wurtzite beryllium sulfide (space group P63mc, hexagonal) | vdW-DF3-opt2 | volume 14.3 Å³ per atom
monoclinic Bi2Te5 (space group C2/m, monoclinic) | r²SCAN+D3(BJ) | volume 35.6 Å³ per atom
CaMgGe (space group P63mc) | PBEsol | volume 22.7 Å³ per atom
tetragonal Li2TlI3 (space group P-4m2, tetragonal), under an applied pressure of 4 GPa | PBEsol | volume 28.2 Å³ per atom
orthorhombic Cd4STe3 (space group Pmn21, orthorhombic) | Stillinger-Weber (force field) | volume 31.5 Å³ per atom
hexagonal AgAl2B6 (space group P6/mmm, hexagonal) | rSCAN | volume 9.1 Å³ per atom
rhombohedral lithium zirconium chloride (Li2ZrCl6) (space group R-3, rhombohedral) | SevenNet-l3i5+D3(BJ) (machine-learned potential) | volume 22.2 Å³ per atom
rhombohedral Sc2GeSe (space group R-3m, rhombohedral) | HSE12 | volume 20.9 Å³ per atom
cubic TiPt2Al (space group Fm-3m, cubic) | PBEsol | volume 15.0 Å³ per atom
tetragonal CoPdSi (space group P4/nmm, tetragonal) | HSE06 | volume 12.4 Å³ per atom
bismuthinite (Bi2S3) (space group Pnma) | optB88-vdW | volume 25.5 Å³ per atom [expt.: volume 25.35 Å³/atom (diffraction)]
tetragonal Al2SiS (space group I-42d, tetragonal) | r2SCAN | volume 21.6 Å³ per atom
beta-gallium selenide | PET-OMat-S+D3(BJ) (machine-learned potential) | volume 24.6 Å³ per atom [expt.: volume 24.13 Å³/atom (diffraction)]
rhombohedral Au2SnSb (space group R-3m, rhombohedral), (11-20) in-plane biaxial strain of +0.75% | rMS-RPBEl | volume 22.9 Å³ per atom
cubic Cs2PoBr6 (space group Fm-3m, cubic) | PBEsol | volume 36.6 Å³ per atom [expt.: volume 36.87 Å³/atom (diffraction)]
orthorhombic Ga2TaNbO8 (space group Cmmm, orthorhombic) | SevenNet-l3i5 (machine-learned potential) | volume 11.4 Å³ per atom